Simulation summary

Experimentally, CoP (Pnma) has a = 5.076, b = 3.281, c = 5.599 Å (diffraction, on the paper's own axes). With AM05, we obtain for MnP-type CoP a lattice parameter along the a axis of 4.990 Å, a lattice parameter b of 3.222 Å and a cell parameter along the c axis of 5.454 Å. In experiments on Bi2MnTe4 (R-3m), the ordered moment is 4.04 μB (for Mn, 10 K, neutron powder diffraction). With MS2, we obtain for Bi₂MnTe₄ [No. 166] a Mn spin magnetic moment ms of 4.35 Bohr magnetons. In the lab, KCoF3 (Pm-3m) shows a highest zone-centre phonon of 423 cm⁻¹ (at room temperature, by infrared reflectivity, on a single crystal). Calculations on perovskite KCoF₃ [No. 221] with optB88-vdW (remark: without LO-TO splitting) yield a top zone-centre optical mode of 421 cm^-1. Experimentally, CoCO3 (R-3c) has a formation enthalpy of -722.7 kJ/mol (powder, 298 K, tabulated standard enthalpy of formation). Calculations on CoCO₃ [No. 167] with vdW-DF2 yield an enthalpy of formation of -1.30 eV atom⁻¹. As measured, ZnAs2 (P21/c) has a band gap of 1.05 eV (monoclinic, exciton optical spectroscopy). Calculations on monoclinic ZnAs₂ (with r2SCAN cell and atomic positions) with HSE06 with spin-orbit coupling yield a computed band gap of 0.90 eV. In experiments on SnGeS3 (P21/c), the volume is 24.47 Å³/atom (diffraction). With HSE06, we obtain for SnGeS₃ [No. 14] a cell volume per atom of 28.3 Å^3/atom. With revPBE+D3, we obtain for LaVI₅O₁₆ [No. 14] a total magnetic moment per atom of 0.04 μB/atom. Measurements on WCl6 (R-3) find a = 6.088, c = 16.68 Å (α). Calculations on WCl6 [R-3] with HSEsol yield a lattice parameter along the a axis of 6.320 Å and a cell parameter along the c axis of 17.214 Å.